crystal & symmetry & system & lab value & functional & V/N [Å³/atom] \\
\hline
orthorhombic tin sesquioxide & Pmn2$_{1}$, #31 & - & - & DFT (LDA) & 14.6 \\
rhombohedral H1 I1 Y1 & R$\bar{3}$m, #166 & - & - & r2SCAN+rVV10 & 23.2 \\
orthorhombic Y2TiO5 & Pnma & - & - & hybrid DFT (HSE06) & 13.3 \\
monoclinic Mn1 N2 Zr1 & P2/c, #13 & - & - & DFT (r2SCAN) & 11.7 \\
Na2C2O4 & I41/amd & - & Na2C2O4 (P21/c): volume 11.92 Å³/atom (295 K, diffraction) & DFT (r2SCAN) & 10.8 \\
hexagonal molybdenum sulfide selenide & P$\bar{6}$m2, #187 & - & - & HSE06+D3 & 19.4 \\
CsAg3O2 & P-3m1 & - & - & DFT (r2SCAN) & 25.3 \\
tetragonal bismuth oxybromide & P4/nmm, #129 & - & volume 20.64 Å³/atom (diffraction) & r2SCAN+rVV10 & 20.9 \\
hexagonal Ir6 Sb4 Sr1 & P$\bar{6}$m2, #187 & - & - & DFT (r2SCAN) & 18.6 \\
orthorhombic In2 Mo1 Nb1 S4 & Pmm2, #25 & - & - & rev-vdW-DF2 & 20.6 \\
hexagonal In3 Sr1 & P6$_{3}$/mmc, #194 & - & - & DFT (r2SCAN) & 28.9 \\
ThGaBi & Cmcm & - & - & r2SCAN+rVV10 & 27.3 \\
IrSbS & Pca21 & no spin & IrSbS (Pca21): volume 18.23 Å³/atom (diffraction) & DFT (r2SCAN) & 18.7 \\
monoclinic Ca1 I2 S3 Sb2 & C2/m, #12 & - & - & r2SCAN+rVV10 & 31.6 \\
orthorhombic Bi1 Mg2 O6 V1 & Cmcm, #63 & - & - & DFT (r2SCAN) & 13.3 \\
tetragonal Ir2 Si2 Th1 & P4/nmm, #129 & - & - & DFT (r2SCAN) & 17.3 \\
cubic Be1 Li1 Pd1 Pt1 & F$\bar{4}$3m, #216 & - & - & DFT (r2SCAN) & 11.7 \\
hexagonal Li1 Mg3 Sr2 & P6$_{3}$/mmc, #194 & - & - & DFT-PBE & 31.4 \\
tetragonal cesium hexabromopalladate(IV) & I4/mmm, #139 & - & - & r2SCAN+rVV10 & 32.3 \\
rhombohedral As2 P2 Si2 W1 & R3m, #160 & - & - & r2SCAN+rVV10 & 19.8 \\
monoclinic In1 Li1 N2 Sr1 & P2/m, #10 & - & - & DFT (r2SCAN) & 14.7 \\
hexagonal F6 In2 Ti1 & P6$_{3}$mc, #186 & - & - & DFT (r2SCAN) & 17.3 \\
hexagonal B2 La1 Ni3 & P6/mmm, #191 & - & - & DFT (r2SCAN) & 11.7 \\
tetragonal ordered Rb$_{0.5}$Li$_{0.5}$F & I$\bar{4}$2d, #122 & - & Rb0.5Li0.5F (C2/c): volume 15.92 Å³/atom (diffraction) & DFT (r2SCAN) & 15.2 \\
triclinic Be3 Br4 Po1 & P1, #1 & - & - & r2SCAN+rVV10 & 24.8 \\
rhombohedral Se2 Tl5 & R$\bar{3}$m, #166 & - & - & DFT-PBEsol & 29.9 \\
rhombohedral K4 N3 P1 & R3, #146 & - & - & r2SCAN+rVV10 & 19.8 \\
orthorhombic Br2 H6 N2 Sn1 & Fmm2, #42 & - & - & r2SCAN+rVV10 & 14.6 \\
orthorhombic Ge1 Pt3 Si5 & Imm2, #44 & - & - & DFT-PBE & 16.8 \\
rhombohedral Li2 P1 Pt1 & R3m, #160 & - & - & DFT (r2SCAN) & 14.7 \\
KAlO2 & Fd-3m & - & KAlO2 (Pbca): volume 14.35 Å³/atom (diffraction) & DFT (r2SCAN) & 15.9 \\
Mg2Hg2Al & I4mm & - & - & DFT (r2SCAN) & 20.1 \\